* HfSnSe₂S₂, 2D sheet: RPBE E_f -0.81 eV atom⁻¹
* Ba₃In₂O₆ (space group I4/mmm): SevenNet-0+D3(BJ) (machine-learned potential) E_f -2.29 eV atom⁻¹
* Zr₆FeTeS (space group P6̄): LAK E_f -0.49 eV atom⁻¹
* gallium arsenide: PET-MAD-S 1.6 (machine-learned potential) E_f -0.44 eV atom⁻¹ [expt.: formation enthalpy = -0.383 eV/atom (zincblende)]
* NaLiMg₂F₆ (space group Amm2): PET-MAD-S 1.6 (machine-learned potential) E_f -3.51 eV atom⁻¹
* wurtzite ZnTe (space group P63mc): PBEsol E_f -0.39 eV atom⁻¹ [expt.: ZnTe (F-43m): formation enthalpy = -119.2 kJ/mol (experimental value from handbooks)]
* In₂GaAl₃N₆ (space group P31m): SevenNet-0 (machine-learned potential) E_f -0.72 eV atom⁻¹
* ordered In₀.₅Ga₀.₅N (space group I4̄2d): PET-OMAD-S (machine-learned potential) E_f -0.29 eV atom⁻¹